[r²SCAN] B2CTiZr (R3m): V/N = 10.3 A^3/atom
[r²SCAN] CoAsS (Pmn21): density = 6.25 g/cm^3, decomposition energy (negative if stable) = -65 meV/atom, E_coh = 4.00 eV/atom; vs experiment: CoAsS (cobaltite, Pca21): density = 6.33 g/cm³ (natural mineral)
[HSE06] AgNaO2 (C2/m): magnetic moment = 0.00 μB per atom
[r²SCAN] half-Heusler LiMgP: calculated E_gap = 2.26 eV; vs experiment: band gap = 2.43 eV (optical)